Relaxed structures from a DFT study of Ag on Si's site in ZrSiO4 (I41/amd)

They can include metastable forms and reference structures, such as a clean host or a free molecule. Learned potentials proposed many of the starting structures, and made any amorphous part.

A periodic cell (1 Ag, 168 O, 41 Si and 42 Zr atoms, charge -2, atomic moments summing to 0.9 μB), relaxed in r2SCAN with forces of up to 0.13 eV/Å left:
252
Lattice="-13.2452 0 5.988 -6.6226 -13.2452 0 3.3113 3.3113 14.9701" pbc="T T T"
O -4.495 -8.158 0.289
Si -3.309 -4.962 0.748
O -6.228 -10.2 0.797
O -6.639 -12.836 0.954
O -9.958 -12.827 1.821
O -3.296 -6.177 1.824
O -3.315 -3.743 1.819
Ag -7.111 -11.106 2.246
Si -6.618 -4.954 2.241
Zr -3.3 -1.644 2.257
O -7.826 -8.333 2.638
O -5.384 -8.254 2.668
O -5.407 -1.664 2.665
O -1.236 -1.625 2.703
O -12.054 -11.59 3.331
O -7.839 -4.963 3.314
O -5.402 -4.96 3.316
O -8.016 -11.991 3.695
Si -6.612 -8.29 3.724
Zr -9.931 -4.972 3.742
Zr -3.306 -4.972 3.731
Si -6.618 -1.656 3.745
Zr -9.956 -11.617 3.862
O -9.931 -9.493 4.184
O -9.912 -7.061 4.168
O -3.306 -7.048 4.175
O -9.927 -2.887 4.16
O -3.308 -2.9 4.183
O -3.431 -0.472 4.201
O -13.241 -9.495 4.817
O -6.66 -9.488 4.822
O -13.237 -7.053 4.813
O -6.635 -7.059 4.792
O -6.621 -2.879 4.814
O -6.624 -0.44 4.822
O 0.082 -0.51 4.896
Zr -13.265 -11.587 5.247
Zr -6.619 -11.636 5.241
Zr -6.623 -4.973 5.231
Si -9.928 -1.661 5.229
Si -9.931 -8.274 5.25
Zr -13.243 -4.949 5.261
Si -3.338 -1.685 5.258
O -17.71 -11.673 5.583
O -15.323 -11.583 5.685
O -11.195 -11.586 5.72
O -11.146 -4.972 5.66
O -8.713 -4.967 5.662
O -4.536 -4.972 5.663
O -2.088 -4.972 5.664
O -8.746 -11.525 5.827
O -15.314 -8.28 6.296
O -11.154 -8.268 6.318
O -8.725 -8.271 6.336
O -4.53 -8.281 6.312
O -11.142 -1.661 6.296
O -8.71 -1.654 6.303
O -4.545 -1.695 6.345
O -2.106 -1.65 6.318
Si -16.573 -11.596 6.738
Zr -13.244 -8.275 6.741
Zr -6.632 -8.298 6.725
Si -9.932 -4.959 6.737
Si -3.312 -4.969 6.727
Zr -6.636 -1.654 6.745
Zr -13.246 -1.53 6.705
Si -9.992 -11.568 6.813
O -6.634 -6.196 7.146
O -13.251 -10.365 7.172
O -6.62 -10.354 7.19
O -13.243 -6.19 7.168
O -6.638 -3.753 7.152
O -13.249 -3.748 7.155
O -6.636 0.434 7.174
O -0.011 0.418 7.198
O -16.596 -10.352 7.776
O -9.936 -6.177 7.812
O -3.31 -6.188 7.799
O -3.309 -3.75 7.802
O -9.932 -3.741 7.808
O -9.95 0.433 7.81
O -10.02 -10.351 7.883
O -3.374 0.442 7.862
Si -13.274 -11.587 8.247
Si -6.636 -11.586 8.238
Zr -16.568 -8.287 8.222
Zr -3.314 -8.281 8.235
Si -13.245 -4.955 8.226
Si -6.635 -4.976 8.217
Zr -9.955 -1.635 8.231
Zr -3.32 -1.645 8.241
Zr -9.94 -8.265 8.252
O -14.468 -8.274 8.657
O -12.027 -8.265 8.669
O -7.849 -8.275 8.666
O -5.403 -8.275 8.659
O -7.853 -1.661 8.657
O -5.414 -1.66 8.669
O -1.227 -1.656 8.661
O -12.023 -1.649 8.657
O -14.481 -11.581 9.317
O -12.047 -11.59 9.321
O -14.461 -4.973 9.307
O -12.025 -4.972 9.306
O -7.848 -4.972 9.298
O -5.41 -4.972 9.277
O -1.235 1.665 9.314
O 1.214 1.657 9.305
O -18.628 -11.578 9.524
Si -13.254 -8.274 9.731
Si -6.623 -8.277 9.729
Zr -9.941 -4.954 9.726
Zr -3.313 -4.954 9.698
Si -13.238 -1.65 9.731
Si -6.639 -1.654 9.732
Si -0.003 -1.651 9.725
Zr -16.689 -11.588 9.763
Zr -9.96 -11.577 9.761
O -3.319 -7.048 10.146
O -3.309 -2.855 10.137
O -16.548 -9.485 10.157
O -9.928 -9.483 10.184
O -9.93 -7.045 10.165
O -9.939 -2.883 10.165
O -9.932 -0.45 10.17
O -3.312 -0.425 10.169
O -13.244 -9.487 10.81
O -6.626 -9.496 10.801
O -13.251 -7.057 10.806
O -6.621 -7.052 10.795
O -13.25 -2.9 10.783
O -6.64 -2.875 10.8
O -6.63 -0.44 10.808
O -0.005 -0.432 10.798
Zr -13.276 -11.587 11.21
Si -16.554 -8.274 11.227
Si -9.926 -8.26 11.244
Si -3.316 -8.27 11.222
Zr -13.246 -4.965 11.22
Zr -6.629 -4.963 11.209
Si -9.931 -1.663 11.237
Si -3.309 -1.649 11.228
Zr -0.004 1.661 11.223
O -8.717 -4.961 11.65
O -4.541 -4.879 11.577
O -2.089 -4.905 11.595
O 2.09 1.612 11.618
O -15.321 -11.588 11.685
O -11.154 -4.968 11.656
O -4.539 1.666 11.661
O -2.097 1.665 11.664
O -17.771 -11.609 11.77
O -15.337 -8.275 12.306
O -11.149 -8.261 12.31
O -8.706 -8.261 12.315
O -4.548 -8.283 12.27
O -11.133 -1.684 12.33
O -8.707 -1.661 12.307
O -4.532 -1.65 12.294
O -2.086 -1.647 12.295
Si -3.324 -4.911 12.648
Zr -13.243 -8.279 12.723
Zr -6.604 -8.269 12.736
Si -9.932 -4.967 12.725
Zr -13.241 -1.66 12.726
Zr -6.621 -1.653 12.723
Zr 0.007 -1.649 12.718
Si -3.319 1.667 12.731
Si -9.899 1.649 12.765
O -6.621 -10.367 13.149
O -13.235 -6.191 13.148
O -6.626 -6.173 13.125
O -13.238 -3.751 13.142
O -6.625 -3.743 13.145
O -0.002 0.441 13.141
O -13.237 -10.364 13.152
O -6.617 0.433 13.151
O -3.371 -6.156 13.634
O -3.308 -3.704 13.74
O -16.517 -10.37 13.831
O -9.935 -10.358 13.8
O -9.932 -6.186 13.799
O -9.922 -3.756 13.805
O -9.886 0.427 13.836
O -3.316 0.445 13.797
Zr -9.926 -8.274 14.231
Zr -3.269 -8.288 14.22
Si -13.235 -4.969 14.213
Si -6.622 -4.967 14.212
Zr -9.928 -1.665 14.232
Zr -3.306 -1.637 14.224
Si -6.611 1.656 14.216
Si -0.003 1.657 14.221
O -14.464 -8.271 14.645
O -12.024 -8.274 14.646
O -5.415 -8.239 14.638
O -5.398 -1.653 14.641
O -1.215 -1.645 14.64
O -7.843 -8.262 14.671
O -12.021 -1.66 14.654
O -7.835 -1.67 14.65
O -14.459 -4.967 15.275
O -12.018 -4.964 15.289
O -7.837 -4.987 15.294
O -5.404 -4.968 15.278
O 1.207 1.645 15.292
O -7.826 1.655 15.291
O -5.393 1.655 15.29
O -1.231 1.655 15.283
Zr -3.282 -4.949 15.603
Si -13.244 -8.275 15.717
Si -6.612 -8.287 15.738
Zr -9.925 -4.971 15.723
Si -6.613 -1.665 15.718
Zr -9.927 1.646 15.719
Zr -3.304 1.664 15.728
O -16.558 -9.496 16.142
O -9.944 -9.493 16.147
O -9.939 -7.057 16.148
O -9.926 -2.888 16.15
O -3.306 -2.843 16.128
O -9.932 -0.456 16.145
O -3.312 -0.416 16.146
O -13.244 -9.501 16.778
O -6.567 -7.072 16.824
O -13.243 -7.049 16.779
O -13.243 -2.871 16.781
O -6.609 -2.886 16.788
O -6.613 -0.446 16.788
Si -9.946 -8.277 17.224
Zr -13.239 -4.962 17.205
Zr -6.61 -4.978 17.218
Si -9.928 -1.668 17.223
Zr -6.612 1.65 17.204
O -11.141 -4.969 17.636
O -8.703 -4.972 17.643
O -8.707 1.602 17.601
O -4.526 1.656 17.642
O -15.322 -8.269 18.25
O -11.171 -8.275 18.287
O -11.153 -1.661 18.285
O -8.704 -1.667 18.286
Zr -13.247 -8.284 18.709
Si -9.925 -4.963 18.716
Si -9.929 1.613 18.673
O -13.252 -6.172 19.128
O -13.206 -3.736 19.103
O -6.603 2.854 19.106
O -9.917 2.864 19.666
O -9.934 0.412 19.754
Si -13.216 -4.942 20.19
O -12.029 -1.658 20.628

A periodic cell (1 Ag, 168 O, 41 Si and 42 Zr atoms, atomic moments summing to 0.9 μB), relaxed in r2SCAN:
252
Lattice="-13.2452 0 5.988 -6.6226 -13.2452 0 3.3113 3.3113 14.9701" pbc="T T T"
O -4.5 -8.198 0.298
Si -3.303 -4.968 0.748
O -6.25 -10.255 0.82
O -6.704 -12.78 0.973
O -9.932 -12.829 1.823
O -3.298 -6.186 1.821
O -3.304 -3.75 1.822
Ag -6.995 -11.22 2.246
Si -6.614 -4.95 2.248
Zr -3.308 -1.661 2.258
O -7.795 -8.436 2.631
O -5.381 -8.278 2.667
O -5.403 -1.662 2.67
O -1.217 -1.624 2.694
O -12.04 -11.586 3.316
O -7.835 -4.962 3.317
O -5.395 -4.962 3.317
O -5.438 -11.514 3.519
O -7.958 -11.968 3.671
Si -6.599 -8.311 3.74
Zr -9.926 -4.974 3.746
Zr -3.301 -4.977 3.739
Si -6.619 -1.659 3.746
Zr -9.994 -11.624 3.822
O -9.929 -9.517 4.181
O -9.887 -7.084 4.154
O -3.305 -7.065 4.163
O -9.93 -2.889 4.172
O -3.3 -2.892 4.175
O -3.392 -0.464 4.192
O -13.237 -9.508 4.816
O -6.653 -9.513 4.834
O -13.23 -7.066 4.808
O -6.641 -7.07 4.786
O -6.621 -2.88 4.816
O -6.62 -0.44 4.819
O 0.083 -0.492 4.898
Si -9.922 -8.291 5.245
Zr -13.239 -4.974 5.241
Zr -6.617 -4.974 5.234
Si -9.932 -1.661 5.237
Zr -13.273 -11.595 5.25
Zr -6.64 -11.637 5.327
Si -3.32 -1.681 5.256
O -17.731 -11.675 5.581
O -15.33 -11.593 5.681
O -11.19 -11.597 5.698
O -11.146 -4.984 5.662
O -8.711 -4.975 5.663
O -4.528 -4.975 5.659
O -2.085 -4.974 5.659
O -8.749 -11.566 5.777
O -15.316 -8.29 6.302
O -11.148 -8.274 6.309
O -8.715 -8.29 6.33
O -4.532 -8.29 6.298
O -11.154 -1.656 6.307
O -8.717 -1.65 6.315
O -4.534 -1.687 6.333
O -2.092 -1.651 6.318
Si -16.58 -11.602 6.723
Zr -13.235 -8.283 6.737
Zr -6.625 -8.293 6.736
Si -9.929 -4.971 6.738
Si -3.306 -4.972 6.727
Zr -6.625 -1.664 6.743
Zr -13.245 -1.649 6.745
Si -9.989 -11.585 6.795
O -6.625 -6.197 7.147
O -13.247 -10.373 7.169
O -6.621 -10.372 7.2
O -13.24 -6.19 7.157
O -6.63 -3.756 7.153
O -13.241 -3.749 7.167
O -6.631 0.43 7.171
O 0.001 0.421 7.211
O -16.6 -10.372 7.785
O -9.929 -6.187 7.813
O -3.307 -6.193 7.794
O -3.303 -3.753 7.803
O -9.936 -3.746 7.805
O -9.972 0.442 7.819
O -3.36 0.433 7.85
O -9.994 -10.363 7.857
Si -13.255 -11.593 8.241
Zr -16.549 -8.281 8.222
Zr -9.93 -8.274 8.249
Zr -3.308 -8.284 8.219
Si -13.239 -4.973 8.233
Si -6.625 -4.978 8.222
Zr -9.938 -1.654 8.234
Zr -3.311 -1.656 8.244
Si -0.004 1.653 8.268
O -14.46 -8.284 8.655
O -12.022 -8.276 8.661
O -7.84 -8.281 8.663
O -5.4 -8.28 8.654
O -7.847 -1.658 8.66
O -5.407 -1.662 8.663
O -1.216 -1.661 8.663
O -12.033 -1.629 8.65
O -14.481 -11.588 9.304
O -12.043 -11.593 9.323
O -14.458 -4.98 9.303
O -12.018 -4.979 9.305
O -7.841 -4.973 9.299
O -5.402 -4.975 9.286
O -1.229 1.656 9.329
O 1.222 1.653 9.328
Zr -16.573 -11.591 9.726
Si -13.243 -8.284 9.73
Si -6.616 -8.282 9.731
Zr -9.931 -4.965 9.731
Zr -3.305 -4.96 9.701
Si -6.626 -1.656 9.733
Si 0.006 -1.656 9.733
Si -13.234 -1.648 9.749
Zr -3.322 1.66 9.758
O -16.54 -9.503 10.146
O -3.311 -7.051 10.132
O -3.306 -2.864 10.144
O -9.925 -9.492 10.175
O -9.925 -7.055 10.163
O -9.938 -2.875 10.153
O -9.935 -0.438 10.162
O -3.308 -0.429 10.166
O -13.241 -9.502 10.804
O -6.621 -9.499 10.808
O -13.242 -7.065 10.803
O -6.618 -7.059 10.798
O -13.242 -2.899 10.789
O -6.626 -2.876 10.803
O -6.624 -0.438 10.805
O 0.006 -0.437 10.807
Si -16.551 -8.287 11.22
Si -9.923 -8.27 11.24
Si -3.312 -8.276 11.192
Zr -13.239 -4.975 11.224
Zr -6.619 -4.967 11.213
Si -9.928 -1.659 11.232
Si -3.305 -1.652 11.227
Zr -6.629 1.652 11.23
Zr 0.005 1.656 11.241
O -8.707 -4.965 11.649
O -4.53 -4.908 11.604
O -2.08 -4.92 11.611
O -17.771 -11.608 11.681
O -15.331 -11.594 11.651
O -11.146 -4.968 11.656
O 2.099 1.641 11.653
O -4.531 1.662 11.663
O -2.087 1.664 11.668
O -15.335 -8.285 12.297
O -11.145 -8.272 12.308
O -8.704 -8.27 12.315
O -4.532 -8.282 12.261
O -11.133 -1.683 12.322
O -8.703 -1.658 12.3
O -4.525 -1.65 12.299
O -2.084 -1.648 12.298
Zr -13.239 -8.284 12.722
Zr -6.61 -8.272 12.726
Si -9.924 -4.969 12.724
Si -3.308 -4.912 12.666
Zr -13.231 -1.677 12.736
Zr -6.616 -1.658 12.726
Zr 0.01 -1.655 12.72
Si -9.917 1.645 12.732
Si -3.309 1.668 12.732
O -13.233 -6.197 13.146
O -6.608 -6.182 13.133
O -13.234 -3.759 13.144
O -13.241 -10.375 13.152
O -6.612 -10.365 13.164
O -6.62 -3.747 13.153
O -6.618 0.431 13.152
O 0.005 0.438 13.152
O -3.33 -6.152 13.684
O -16.544 -10.379 13.8
O -9.928 -10.361 13.805
O -9.921 -6.188 13.798
O -9.909 -3.757 13.805
O -3.298 -3.71 13.765
O -9.916 0.428 13.807
O -3.309 0.446 13.8
Zr -3.271 -8.263 14.135
Zr -9.928 -8.275 14.228
Si -13.232 -4.978 14.216
Si -6.606 -4.973 14.216
Zr -9.924 -1.664 14.227
Zr -3.303 -1.626 14.217
Si -6.616 1.65 14.224
Si 0.007 1.653 14.23
O -14.46 -8.282 14.639
O -12.019 -8.281 14.644
O -5.389 -8.245 14.627
O -5.39 -1.656 14.647
O -1.212 -1.655 14.645
O -7.832 -8.257 14.675
O -12.016 -1.666 14.654
O -7.831 -1.671 14.651
O -14.453 -4.973 15.281
O -12.012 -4.971 15.289
O -7.813 -5.01 15.308
O -5.381 -4.967 15.281
O -7.834 1.647 15.297
O -5.396 1.648 15.295
O 1.223 1.636 15.304
O -1.217 1.653 15.297
Zr -3.274 -4.906 15.639
Si -13.242 -8.282 15.712
Si -6.591 -8.299 15.721
Zr -9.923 -4.972 15.717
Si -6.608 -1.668 15.719
Zr -9.927 1.647 15.721
Zr -3.305 1.663 15.725
O -16.554 -9.503 16.123
O -9.938 -9.498 16.148
O -9.936 -7.06 16.146
O -9.915 -2.889 16.149
O -3.309 -2.856 16.146
O -9.925 -0.448 16.145
O -3.304 -0.423 16.144
O -13.238 -9.505 16.782
O -13.238 -7.061 16.782
O -6.465 -7.103 16.83
O -13.235 -2.875 16.79
O -6.593 -2.895 16.787
O -6.613 -0.452 16.796
Si -9.946 -8.279 17.216
Zr -13.232 -4.967 17.202
Zr -6.606 -4.98 17.216
Si -9.922 -1.666 17.217
Zr -6.615 1.646 17.212
O -11.133 -4.977 17.634
O -8.69 -4.993 17.644
O -8.707 1.635 17.634
O -4.525 1.651 17.641
O -15.327 -8.28 18.238
O -11.161 -8.281 18.29
O -11.142 -1.66 18.288
O -8.701 -1.67 18.287
Zr -13.239 -8.292 18.699
Si -9.919 -4.979 18.712
Si -9.925 1.634 18.71
O -13.246 -6.188 19.13
O -13.207 -3.746 19.115
O -6.602 2.855 19.117
O -9.927 0.423 19.791
O -9.919 2.866 19.76
Si -13.217 -4.959 20.192
O -12.019 -1.66 20.632

A periodic cell (1 Ag, 168 O, 41 Si and 42 Zr atoms, charge +2, atomic moments summing to 0.9 μB), relaxed in r2SCAN with forces of up to 0.11 eV/Å left:
252
Lattice="-13.2452 0 5.988 -6.6226 -13.2452 0 3.3113 3.3113 14.9701" pbc="T T T"
O -4.551 -8.228 0.299
O -6.704 -10.221 0.743
Si -3.31 -4.953 0.742
O -9.97 -12.797 1.834
O -3.325 -6.181 1.813
O -3.301 -3.739 1.822
O -7.41 -12.044 2.23
Ag -5.704 -10.994 2.153
Si -6.619 -4.922 2.247
Zr -3.329 -1.649 2.253
O -5.424 -8.374 2.63
O -7.849 -8.287 2.63
O -5.403 -1.63 2.684
O -1.195 -1.599 2.651
O -12.092 -11.581 3.333
O -7.835 -4.952 3.321
O -5.398 -4.95 3.314
O -7.886 -11.812 3.428
Si -6.645 -8.315 3.716
Zr -9.929 -4.965 3.748
Zr -3.314 -4.953 3.743
Zr -10.09 -11.585 3.758
Si -6.625 -1.644 3.755
O -3.341 -7.07 4.145
O -9.935 -9.507 4.158
O -9.93 -7.064 4.158
O -9.942 -2.867 4.183
O -3.295 -2.858 4.159
O -3.32 -0.424 4.171
O -6.633 -9.586 4.74
O -13.254 -9.513 4.815
O -13.256 -7.082 4.815
O -6.61 -7.101 4.792
O -6.615 -2.87 4.816
O -6.636 -0.425 4.828
O -0.048 -0.446 4.879
Si -9.929 -8.282 5.231
Zr -13.243 -5.009 5.219
Zr -6.625 -4.971 5.225
Si -3.303 -1.647 5.244
Zr -13.284 -11.593 5.271
Si -9.934 -1.651 5.257
Zr -6.525 -11.62 5.38
O -8.701 -11.573 5.622
O -4.532 -4.955 5.643
O -2.092 -4.951 5.641
O -17.862 -11.708 5.687
O -11.164 -11.582 5.674
O -15.383 -11.525 5.695
O -11.162 -4.972 5.67
O -8.718 -4.969 5.659
O -15.364 -8.339 6.327
O -11.149 -8.285 6.303
O -8.702 -8.29 6.294
O -4.537 -8.311 6.298
O -8.714 -1.663 6.328
O -2.083 -1.657 6.314
O -11.159 -1.645 6.334
O -4.527 -1.641 6.307
Si -16.608 -11.663 6.73
Si -9.903 -11.575 6.718
Zr -13.238 -8.302 6.729
Zr -6.623 -8.271 6.734
Si -9.935 -4.97 6.735
Si -3.311 -4.948 6.713
Zr -6.613 -1.663 6.74
Zr -13.238 -1.821 6.768
O -6.632 -6.189 7.135
O -6.631 -3.752 7.138
O -13.233 -10.379 7.162
O -6.589 -10.363 7.197
O -13.256 -6.222 7.152
O -13.238 -3.797 7.169
O -6.627 0.438 7.166
O 0.037 0.443 7.22
O -16.873 -10.419 7.807
O -9.905 -10.36 7.795
O -9.93 -6.192 7.801
O -3.312 -6.171 7.774
O -9.949 -3.748 7.807
O -3.312 -3.725 7.784
O -9.881 0.414 7.836
O -3.271 0.454 7.791
Si -13.202 -11.593 8.241
Zr -9.932 -8.276 8.228
Zr -3.307 -8.256 8.214
Zr -16.557 -8.232 8.223
Si -13.246 -5.03 8.243
Si -6.634 -4.969 8.211
Zr -3.3 -1.626 8.227
Zr -9.9 -1.67 8.254
Si 0.047 1.672 8.287
O -12.035 -8.291 8.648
O -7.839 -8.272 8.645
O -5.402 -8.26 8.65
O -12.038 -1.56 8.641
O -14.479 -8.313 8.654
O -7.824 -1.663 8.655
O -5.393 -1.631 8.652
O -1.202 -1.641 8.66
O -14.423 -11.557 9.306
O -11.982 -11.591 9.305
O -14.473 -4.991 9.293
O -12.024 -4.997 9.299
O -7.85 -4.961 9.288
O -5.411 -4.962 9.269
O -1.184 1.675 9.333
O 1.267 1.677 9.352
O -18.434 -11.916 9.692
Zr -9.892 -11.569 9.723
Si -13.25 -8.293 9.727
Si -6.623 -8.265 9.723
Zr -9.932 -4.979 9.729
Zr -3.316 -4.912 9.673
Si -13.238 -1.622 9.747
Si -6.607 -1.637 9.732
Si 0.015 -1.635 9.738
Zr -16.419 -11.645 9.898
O -16.544 -9.515 10.144
O -9.94 -7.058 10.149
O -3.313 -7.001 10.117
O -3.307 -2.82 10.124
O -3.293 -0.393 10.145
O -9.93 -9.488 10.15
O -9.955 -2.89 10.16
O -9.824 -0.473 10.199
O -13.236 -9.505 10.809
O -6.626 -9.479 10.806
O -13.256 -7.064 10.788
O -6.637 -7.042 10.789
O -13.222 -2.877 10.769
O -6.62 -2.855 10.799
O -6.619 -0.414 10.804
O 0.026 -0.416 10.814
Si -16.561 -8.29 11.213
Si -9.944 -8.271 11.225
Si -3.324 -8.224 11.165
Zr -13.239 -4.972 11.218
Zr -6.63 -4.947 11.198
Si -3.302 -1.613 11.214
Si -9.911 -1.693 11.259
Zr -6.546 1.663 11.253
Zr 0.028 1.674 11.26
O -11.154 -4.968 11.648
O -8.718 -4.96 11.645
O -4.545 -4.834 11.565
O -2.087 -4.834 11.578
O -15.264 -11.603 11.723
O -4.493 1.685 11.66
O -2.059 1.685 11.661
O 2.114 1.744 11.732
O -17.702 -11.583 11.829
O -4.55 -8.233 12.235
O -15.341 -8.273 12.284
O -11.158 -8.272 12.301
O -8.724 -8.264 12.299
O -8.7 -1.693 12.335
O -11.143 -1.639 12.312
O -4.522 -1.606 12.288
O -2.083 -1.614 12.288
Si -3.322 -4.821 12.615
Zr -13.246 -8.274 12.722
Zr -6.659 -8.266 12.71
Si -9.934 -4.959 12.722
Zr -13.237 -1.671 12.747
Zr -6.612 -1.646 12.732
Zr 0.004 -1.646 12.725
Si -3.274 1.697 12.73
Si -9.831 1.654 12.837
O -13.238 -6.182 13.13
O -6.607 -6.177 13.131
O -13.234 -3.746 13.13
O -6.639 -3.734 13.132
O -13.223 -10.363 13.171
O -6.627 -10.353 13.166
O -6.591 0.446 13.172
O 0.029 0.449 13.168
O -3.335 -6.088 13.588
O -3.324 -3.656 13.748
O -9.908 -10.337 13.808
O -9.932 -6.178 13.796
O -9.936 -3.744 13.8
O -3.29 0.48 13.802
O -16.457 -10.356 13.868
O -9.84 0.432 13.885
Zr -3.36 -8.123 14.029
Zr -9.938 -8.255 14.226
Si -13.238 -4.965 14.205
Si -6.643 -4.953 14.197
Zr -3.306 -1.578 14.211
Si -6.602 1.664 14.248
Si 0.016 1.671 14.237
Zr -9.915 -1.655 14.25
O -14.464 -8.26 14.638
O -12.026 -8.266 14.648
O -5.388 -8.33 14.624
O -1.215 -1.634 14.64
O -7.835 -8.241 14.653
O -12.009 -1.648 14.657
O -7.827 -1.648 14.664
O -5.388 -1.636 14.652
O -14.461 -4.953 15.264
O -12.025 -4.958 15.286
O -7.847 -4.975 15.29
O -5.417 -4.922 15.257
O -7.81 1.662 15.343
O -5.381 1.671 15.314
O -1.203 1.666 15.31
O 1.237 1.673 15.318
Zr -3.344 -4.841 15.604
Si -13.249 -8.266 15.714
Si -6.602 -8.276 15.713
Zr -9.939 -4.957 15.715
Si -6.606 -1.641 15.729
Zr -3.305 1.689 15.729
Zr -9.896 1.679 15.793
O -16.559 -9.46 16.127
O -3.301 -2.82 16.139
O -9.955 -9.479 16.154
O -9.959 -7.044 16.152
O -9.926 -2.867 16.152
O -9.924 -0.413 16.199
O -3.305 -0.39 16.151
O -13.248 -9.48 16.8
O -6.57 -7.07 16.806
O -13.254 -7.046 16.787
O -13.231 -2.855 16.796
O -6.607 -2.866 16.796
O -6.614 -0.427 16.811
Si -9.993 -8.262 17.217
Zr -6.625 -4.955 17.201
Zr -13.247 -4.947 17.193
Si -9.927 -1.654 17.232
Zr -6.608 1.665 17.24
O -11.159 -4.974 17.638
O -8.714 -4.979 17.641
O -8.703 1.747 17.722
O -4.53 1.673 17.654
O -15.354 -8.241 18.237
O -11.194 -8.267 18.307
O -11.144 -1.665 18.308
O -8.71 -1.674 18.306
Zr -13.263 -8.273 18.692
Si -9.939 -4.985 18.705
Si -9.921 1.736 18.805
O -13.305 -6.192 19.132
O -13.218 -3.743 19.135
O -6.6 2.893 19.165
O -9.922 0.45 19.814
O -9.939 2.917 19.963
Si -13.258 -4.967 20.197
O -12.014 -1.653 20.644

The host's own cell (ZrSiO4), relaxed in HSE06 with the lattice held:
{"group": "I4_1/amd", "origin": 2, "cell": {"a": 6.623, "c": 5.988}, "sites": [["O", "16h", 0, 0.0665, 0.6951], ["Si", "4a", 0, 0.25, 0.875], ["Zr", "4b", 0, 0.25, 0.375]]}

A periodic cell (1 Ag, 64 O, 15 Si and 16 Zr atoms, charge +3), relaxed in HSE06 with forces of up to 0.46 eV/Å left:
96
Lattice="6.6226 -6.6226 5.988 6.6226 6.6226 5.988 -6.6226 -6.6226 5.988" pbc="T T T"
O -1.187 -1.559 2.609
O 1.201 -1.574 2.625
O 1.44 1.377 3.631
Si 0 -1.608 3.732
Zr 3.464 1.572 3.899
O 3.297 -2.913 4.152
O 3.367 -0.491 4.183
O 0.001 -2.848 4.78
O -0.064 -0.407 4.822
Zr 0.019 -4.955 5.222
Si 3.294 -1.709 5.244
O 4.529 -5.072 5.604
O 2.099 -4.971 5.649
O -4.615 -5.094 5.702
O -2.118 -4.94 5.658
O 4.594 1.622 5.716
O 2.155 1.625 5.797
O 2.078 -1.674 6.322
O 4.513 -1.678 6.309
Si -3.325 -5.083 6.703
Si 3.327 -4.997 6.711
Zr -0.011 -1.661 6.739
Zr 6.57 -1.541 6.683
Zr 6.626 4.796 6.748
O 6.346 -3.725 6.809
Si 3.39 1.631 6.819
O -0.011 -6.166 7.115
O -0.003 -3.734 7.134
O 6.641 0.449 7.155
O 6.634 2.839 7.165
O -3.242 -6.233 7.817
O 3.315 -6.194 7.814
O -3.563 -3.816 7.784
O 3.343 -3.788 7.805
O 3.388 0.414 7.873
O 3.404 2.859 7.86
O 5.859 -5.156 8.131
Ag 7.696 -4.304 8.086
Zr -3.29 -8.316 8.222
Zr 3.304 -8.293 8.222
Si -0.013 -4.957 8.187
Zr 3.294 -1.678 8.244
Si 6.63 1.63 8.257
O -1.205 -8.252 8.607
O 1.226 -8.205 8.612
O 5.403 -1.679 8.62
O 7.816 -1.75 8.609
O -1.219 -1.622 8.687
O 1.203 -1.612 8.688
O 1.181 -4.974 9.289
O 5.386 -4.989 9.257
O -1.201 -4.93 9.282
O 5.426 1.64 9.332
O 7.85 1.639 9.307
Si 0.008 -8.22 9.672
Zr 3.157 -4.992 9.718
Si 6.607 -1.684 9.707
Zr 3.34 1.631 9.737
Zr 9.91 1.631 9.707
Si -0.005 -1.612 9.773
O 3.293 -2.905 10.132
O 9.96 -2.912 10.132
O 9.899 -0.473 10.123
O 3.286 -9.512 10.153
O 3.326 -7.072 10.153
O 3.318 -0.461 10.169
O 0.028 -9.464 10.705
O 6.622 -2.958 10.715
O -0.025 -7.025 10.777
O 0.006 -2.878 10.807
O 6.637 -0.475 10.787
O -0.014 -0.431 10.934
Zr -0.056 -11.53 10.999
Si 3.293 -8.298 11.229
Zr 0.033 -4.961 11.215
Si 3.307 -1.692 11.222
Si 9.94 -1.694 11.209
Zr 6.717 -4.978 11.338
O 2.095 -4.979 11.64
O 4.548 -4.974 11.571
O 2.059 -8.277 12.288
O 4.498 -8.334 12.334
O 2.087 -1.683 12.304
O 4.535 -1.709 12.28
O 8.726 -1.708 12.287
O 11.163 -1.672 12.29
Si 3.356 -4.973 12.682
Zr 6.626 -1.634 12.69
O 6.628 -6.183 13.139
O 6.653 -3.733 13.126
O 3.327 -6.191 13.766
O 3.327 -3.773 13.772
Zr 3.327 -8.226 14.216
Si 6.645 -4.953 14.178
O 5.409 -4.96 15.229
O 7.851 -4.963 15.256
